According to DFT-r2SCAN, ZnPt$_6$Co$_4$Fe in Pmm2 has a density of states within about 0.4 eV of the Fermi level of 0.696 states/eV per atom, a spin polarisation near the Fermi level of -57.36 % and a largest spin moment on one atom of 3.269 μB.
At the DFT-r2SCAN level, Cu$_4$Ni$_8$Nb$_3$Ta in Fmm2 shows a density of states within about 0.4 eV of the Fermi level of 0.581 states/eV per atom.
According to DFT-PBEsol, Nb12O29 in C2/m (+1.6% biaxial strain in the (100) plane) has a density of states within about 0.4 eV of the Fermi level of 0.179 states/eV per atom, an energy relative to the unstrained cell of 6.081 meV/atom and a mean in-plane stress, positive in tension of 4.362 GPa.
At the DFT-r2SCAN level, MoTaCN in P3m1 (-1% (0001) biaxial strain) shows a density of states within about 0.4 eV of the Fermi level of 0.347 states/eV per atom, an energy relative to the unstrained cell of 5.017 meV/atom and a mean in-plane stress, positive in tension of -7.486 GPa.
According to MS2, CrPt2Al in P4/mmm (on the lattice of CrPt2Ga) has a density of states within about 0.4 eV of the Fermi level of 0.380 states/eV per atom and a largest spin moment on one atom of 3.380 μB.
According to LAK, Zn$_6$GeO$_8$ in Fm$\bar{3}$m (at 6 GPa) has a density of states within about 0.4 eV of the Fermi level of 0.197 states/eV per atom.
At the DFT-PBEsol level, Ga$_2$TaO$_4$ in Imma shows a density of states within about 0.4 eV of the Fermi level of 0.212 states/eV per atom.
At the DFT-PBEsol level, Nb$_5$Si$_3$ in I4/mcm (-3.6% (110) biaxial strain) shows a density of states within about 0.4 eV of the Fermi level of 0.428 states/eV per atom, an energy relative to the unstrained cell of 56.91 meV/atom and a mean in-plane stress, positive in tension of -16.84 GPa.
According to DFT-HSE06, Ta$_3$BaO$_8$ in C2/m has a density of states within about 0.4 eV of the Fermi level of 0.210 states/eV per atom.
According to r2SCAN+rVV10, Pt$_2$La$_3$O$_7$ in I4/mmm (with the lattice vectors of La$_3$Ni$_2$O$_7$) has a density of states within about 0.4 eV of the Fermi level of 0.131 states/eV per atom.
At the TM level, orthorhombic CoMnSi in Pnma shows a density of states within about 0.4 eV of the Fermi level of 0.481 states/eV per atom, a spin polarisation near the Fermi level of -29.87 % and a largest spin moment on one atom of 3.108 μB. When it is measured, the ordered moment is 2.6 μB (for Mn, 4.2 K, neutron diffraction).
According to r2SCAN+rVV10, Ir$_3$Pd$_3$Ta$_2$Mg$_4$ in P4/mmm has a density of states within about 0.4 eV of the Fermi level of 0.507 states/eV per atom.
According to DFT-HSE06, Pt$_5$SSe$_4$Te$_5$ in P3m1 has a density of states within about 0.4 eV of the Fermi level of 0.271 states/eV per atom.
At the GFN1-xTB (tight binding) level, ZrSnPt3Se10 in P3m1 (remark: doubtful: it relaxed to a cell whose proportions differ from the given one's by over 8%) shows a density of states within about 0.4 eV of the Fermi level of 0.560 states/eV per atom.
At the AM05 level, Y$_6$As$_2$SbBi$_3$ in C2/m shows a density of states within about 0.4 eV of the Fermi level of 0.178 states/eV per atom.
At the DFT-PBEsol level, β-Mn-type Al$_2$Mo$_3$C (uniaxial strain ε = -1.6% along [111]) shows a density of states within about 0.4 eV of the Fermi level of 0.656 states/eV per atom, an energy relative to the unstrained cell of 3.587 meV/atom and a uniaxial stress, positive in tension of -5.506 GPa.
According to PBEsol+SOC, Pt10FeNi in P2/m (remark: not the ground state) has a density of states within about 0.4 eV of the Fermi level of 1.144 states/eV per atom, a largest spin moment on one atom of 3.197 μB and a largest orbital moment on one atom, in size of 0.071 μB.
According to DFT-r2SCAN, Al$_{12}$NiCu in R$\bar{3}$ (uniaxial strain ε = -1.5% along [11$\bar{2}$0]) has a density of states within about 0.4 eV of the Fermi level of 0.376 states/eV per atom.
At the r2SCAN+rVV10 level, VWTa$_2$Te$_8$ in P3m1 (-0.8% (0001) biaxial strain) (remark: doubtful) shows a density of states within about 0.4 eV of the Fermi level of 0.458 states/eV per atom and an energy relative to the unstrained cell of 1.597 meV/atom.
At the vdW-DF3-opt2 level, Nb$_{11}$Ti in Immm shows a density of states within about 0.4 eV of the Fermi level of 1.470 states/eV per atom.
According to PBEsol+SOC, Ni$_2$NpGe$_2$ in P4/mmm (uniaxial strain ε = +1% along [001]) (remark: doubtful) has a density of states within about 0.4 eV of the Fermi level of 1.785 states/eV per atom, a largest spin moment on one atom of 3.101 μB and a largest orbital moment on one atom, in size of 3.229 μB.
At the DFT-HSE06 level, Ti15Al6Bi2As in Fmmm shows a density of states within about 0.4 eV of the Fermi level of 0.523 states/eV per atom.
According to SCAN+rVV10, Sn$_7$SiC$_4$ in P3m1 has a density of states within about 0.4 eV of the Fermi level of 0.282 states/eV per atom.
At the DFT-HSE06 level, BiAg$_2$SbSe$_4$ in Cmme shows a density of states within about 0.4 eV of the Fermi level of 0.083 states/eV per atom.